Simulation summary

[HSE06@PBE] CuAu-ordered GaP0.5As0.5, in the unit cell of Al2PAs: calculated E_g = 1.81 eV [experiment: unstrained GaP0.5As0.5 (alloy, F-43m): band gap 2.0 eV (300 K)]
[DFT-PBEsol] TiWO5 in I4mm: calculated E_g = 0.67 eV
[WC] CoCuAl in Imma: calculated E_g = 0.00 eV
[PBE0@PBE] In3P2As in P3m1: calculated E_g = 1.54 eV
[DFT-r2SCAN] PbMgSeTe in R3m: calculated E_g = 0.87 eV
[DFT-PBE] TiBiFe2O6 in R3, -0.75% uniaxial strain along [11-20]: calculated E_g = 0.00 eV
[optB88-vdW] CdSn3O4 in P4mm, in the unit cell of CuSn3O4: calculated E_g = 0.33 eV
[AM05] PbSnSeTe in P4/mmm, +1.5% [100] uniaxial strain: calculated E_g = 0.00 eV
[DFT-PBE] chromium silicon telluride (CrSiTe3), two-dimensional crystal, under an in-plane biaxial strain of +1%: calculated E_g = 0.65 eV
[WC] A15 triniobium aluminide in Pm-3n: calculated E_g = 0.00 eV [experiment: band gap 0 eV (a metal, no gap)]
[GFN1-xTB (tight binding)] TiSSe, two-dimensional crystal, under an in-plane biaxial strain of +2%: calculated E_g = 0.18 eV
[HSE06@PBE] MgPb2TeO6 in P4/mmm, P4/mmm-ordered, unlike-pair fraction 67%: calculated E_g = 2.12 eV
[BLYP] Ti3VSi8 in Amm2: calculated E_g = 0.00 eV
[HSE06@PBE] ordered GeS0.25Se0.75 in Pm: calculated E_g = 1.32 eV [experiment: GeS0.25Se0.75 (alloy, Pnma): band gap 1.27 eV (nanostructure, diffuse reflectance)]
[WC] W3VO8 in C2/m, on the lattice of Ti3VO8: calculated E_g = 0.00 eV
[HSE06@PBE] ordered In0.25Ga0.75Te in P3m1, -1% [1-100] uniaxial strain: calculated E_g = 0.59 eV
[DFT-PBE] Ba2ZrPbO6 in Fm-3m, under an applied pressure of 5 GPa: calculated E_g = 2.38 eV
[r2SCAN+D3(BJ)] In4Al2P3As3 in Pmm2, biaxial ε_∥ = -3%, (001) plane: calculated E_g = 1.20 eV
[HSE06@PBE] MgZnO2 in Pmm2: calculated E_g = 3.34 eV [experiment: Mg0.5Zn0.5O (alloy): band gap 4.5 eV (film, metastable solid solution)]
[HSE06@PBE] 2H-silicon carbide, 12 GPa, wurtzite starting geometry: calculated E_g = 3.14 eV [experiment: SiC (2H, P63mc) at ambient pressure: band gap 3.2 eV]
[HSE06@PBE] Mo4Se5S3 in Cm, -1% uniaxial strain along [010]: calculated E_g = 1.34 eV
[HSE06@PBE] WMo2S6 in Cm, -0.75% [010] uniaxial strain: calculated E_g = 1.31 eV
[HSE06@PBE] NaLiTaNbO6 in R3, biaxial ε_∥ = +3.6%, (0001) plane: calculated E_g = 4.88 eV
[DFT-HSE06] Ga4PAsSb2 in Cm, +1.6% biaxial strain in the (001) plane, other dimensions held: calculated E_g = 0.86 eV